Task: estimate the r²SCAN result for Mg2 Ni1 Sn1 in P6$_{3}$/mmc.
Answer: K$_{0}$ 77 GPa

Task: estimate the r²SCAN result for WRe2OsC2 in P3m1.
Answer: K$_{0}$ 410 GPa

Q: What does r²SCAN give for C3 Os1 Re4 W1 in P6$_{3}$mc?
A: The K$_{0}$ is 417 GPa.

Task: estimate the r2SCAN+U result for As2 O9 V3 in P4bm.
Answer: K$_{0}$ 44 GPa

Q: What does r²SCAN give for SrI2-type CaCl$_{2}$?
A: The K$_{0}$ is 37 GPa.

Task: estimate the r2SCAN+U result for Cu3 O12 Ta2 Ti2 in C2/m.
Answer: K$_{0}$ 233 GPa

Task: estimate the r²SCAN result for La2CoNi9 in Immm.
Answer: K$_{0}$ 144 GPa

Q: What does r²SCAN give for Ca2 Fe6 O11 in R-3m?
A: The K$_{0}$ is 94 GPa.

Q: What does r²SCAN give for Ga1 O4 P1 in C222$_{1}$?
A: The K$_{0}$ is 19 GPa.

Q: What does r²SCAN give for AgBiF4 in I41/amd?
A: The K$_{0}$ is 83 GPa.

Q: What does r²SCAN give for As4 Ba3 Hg2 Mn4 in I4/mmm?
A: The K$_{0}$ is 43 GPa.

Q: What does r²SCAN give for Au1 Co1 S2 in R-3m?
A: The K$_{0}$ is 117 GPa.

Task: estimate the r²SCAN result for Y2Co2Ru in C2/c.
Answer: K$_{0}$ 101 GPa

Q: What does r²SCAN give for Fe1 Mn2 Na3 O10 Sc3 Zn1 in Cm?
A: The K$_{0}$ is 116 GPa.

Task: estimate the r²SCAN result for Cu1 Hg1 O6 Se2 in P2$_{1}$/c.
Answer: K$_{0}$ 36 GPa

Task: estimate the r²SCAN result for Co2 Mg3 Ru1 in Fd-3m.
Answer: K$_{0}$ 85 GPa

Q: What does r2SCAN+U+rVV10 give for CuCr2O6 in P42/mnm?
A: The K$_{0}$ is 218 GPa.

Q: What does r2SCAN+U give for Li1 Mg5 Ni2 O8 in Immm?
A: The K$_{0}$ is 167 GPa.

Q: What does r²SCAN give for Ba1 Hg1 Na1 Sb1 in P4/nmm?
A: The K$_{0}$ is 28 GPa.

Q: What does r²SCAN give for YThCo2 in I41md?
A: The K$_{0}$ is 75 GPa.

Task: estimate the r²SCAN result for Pd12 V1 Y3 in Im-3m.
Answer: K$_{0}$ 144 GPa

Q: What does r2SCAN+U give for Mn1 O2 Zn1 in P3m1?
A: The K$_{0}$ is 131 GPa.

Q: What does r2SCAN+rVV10 give for Cu9CoO5 in P2/c?
A: The K$_{0}$ is 125 GPa.

Task: estimate the r2SCAN+rVV10 result for Ag1 As1 Mo2 S3 in Pm.
Answer: K$_{0}$ 56 GPa

Q: What does r²SCAN give for Fe2 Lu2 Sc1 Si3 in Cmcm?
A: The K$_{0}$ is 104 GPa.

Q: What does r2SCAN+rVV10 give for AlSi5B23 in P1?
A: The K$_{0}$ is 170 GPa.

Q: What does r²SCAN give for C1 Mn1 Mo1 in P2$_{1}$/c?
A: The K$_{0}$ is 208 GPa.

Task: estimate the r²SCAN result for B2 O20 Os8 Ta2 Th11 in P4/mmm.
Answer: K$_{0}$ 216 GPa

Experiment gives B2 Cr1 (P6/mmm) a bulk modulus of 230 GPa (powder, high-pressure X-ray diffraction).
Q: What does r²SCAN give for B2 Cr1 in R-3m?
A: The K$_{0}$ is 280 GPa.

Task: estimate the r2SCAN+D4 result for Bi2 S3 Sb2 in R-3m.
Answer: K$_{0}$ 32 GPa

Task: estimate the r²SCAN result for Mn3 Ni2 Si1 in Fd-3m.
Answer: K$_{0}$ 135 GPa

Q: What does r²SCAN give for D8m V$_{5}$Si$_{3}$?
A: The K$_{0}$ is 208 GPa.